{"compound": "Ba2TiS4", "space_group": "Pnma", "system": "NM calculation", "method": "r²SCANh", "volume per atom [Å3/atom]": 27.9, "measured": "Ba2TiS4 (Pnma): volume = 27.27 Å³/atom (diffraction)"}
{"compound": "BiNb3O9", "space_group": "P2_1/m", "method": "r2SCAN", "volume per atom [Å3/atom]": 12.9}
{"compound": "Y2MgO", "space_group": "R-3m", "method": "r2SCAN", "modulus of rigidity [GPa]": 40, "E [GPa]": 100}
{"compound": "CsInF3", "space_group": "Fm-3m", "system": "(100) slab", "method": "r2SCAN", "E_surf [J/m^2]": 0.18}